Calculated properties

1. CoFeInTi (space group #216): PBEsol volume 13.3 Å³/atom
2. CdHg8MgS8Se2 (space group #5): optPBE-vdW volume 27.6 Å³/atom
3. BaTl2W2O8 (space group R-3m): SG4 volume 18.1 Å³/atom
4. CoPtW (space group #44): r2SCAN volume 13.6 Å³/atom
5. Ag2In (space group #141): PET-OMat-S (machine-learned potential) volume 19.6 Å³/atom
6. Al8CuRu3 (space group #71): r2SCAN volume 13.8 Å³/atom
7. Hf3Pb (space group #194): r2SCAN volume 22.0 Å³/atom
8. N2SeTh2 (space group #164): HSE06 volume 20.1 Å³/atom
9. YbH2O2Cl (space group P21/m): PBEsol volume 11.3 Å³/atom; vs experiment: volume 11.44 Å³/atom (141 K, diffraction)
10. ZrPt4Hg3Au (space group Fmm2): r2SCAN volume 18.1 Å³/atom
11. Ge4La3Pd2 (space group #12): r2SCAN volume 23.3 Å³/atom
12. C4SiTa2Ti (space group #156): r2SCAN volume 12.9 Å³/atom
13. AlGaN2PSc (space group #8): PBEsol volume 14.9 Å³/atom
14. Ag2SSrTe (space group #63): PET-MAD-S 1.6+D3(BJ) (machine-learned potential) volume 25.2 Å³/atom
15. CaO6SrZr2 (space group #121): rigid-ion Morse (force field) volume 13.7 Å³/atom
16. NaBa2O6I (space group Fm-3m): MACE-MPA-0 (machine-learned potential) volume 15.2 Å³/atom